CdSnSe2 (space group P-6m2), at 6 GPa by DFT-LDA → average volume per atom 26.0 Å³ per atom
Zr$_{6}$VTe$_{2}$ (space group P$\bar{6}$2m, No. 189) by MACE-MPA-0 (machine-learned potential) → average volume per atom 21.5 Å³ per atom
GeSiO$_{4}$ (space group P321, No. 150), at 6 GPa by r²SCAN → average volume per atom 14.9 Å³ per atom
GaAlNAs (space group Pmm2, No. 25), uniaxial strain ε = +0.75% along [100] by PET-OMat-S (machine-learned potential) → average volume per atom 16.6 Å³ per atom
SrO (space group P4/nmm, No. 129) by rev-vdW-DF2 → average volume per atom 16.7 Å³ per atom; vs experiment: SrO (Fm-3m): volume = 17.19 Å³/atom (298 K, diffraction)
TiNbAl$_{6}$ (space group Cmmm, No. 65), uniaxial strain ε = -1.5% along [100] by GGA-PBE → average volume per atom 15.8 Å³ per atom
alpha-quartz SiO$_{2}$, uniaxial strain ε = +2% along [0001] by GGA-PBEsol → average volume per atom 13.1 Å³ per atom; vs experiment: unstrained SiO2 (P3121): volume = 12.58 Å³/atom (diffraction)
Ba$_{2}$TiSnO$_{6}$ (space group P4/mmm, No. 123), (001) biaxial strain, ε = +4.5% by rigid-ion Morse (force field) → average volume per atom 14.2 Å³ per atom
Hf$_{3}$ZrCAs$_{3}$ (space group Amm2, No. 38) by GGA-PBE → average volume per atom 18.3 Å³ per atom
Ag$_{2}$CuSn (space group Pmm2, No. 25) by GGA-PBEsol → average volume per atom 16.8 Å³ per atom
FeCo3 (space group Cmmm), +0.75% uniaxial strain along [001] by BLYP → average volume per atom 11.6 Å³ per atom
Cu$_{4}$PtNi$_{2}$Al (space group R$\bar{3}$m, No. 166), at 6 GPa by GGA-PBEsol → average volume per atom 11.5 Å³ per atom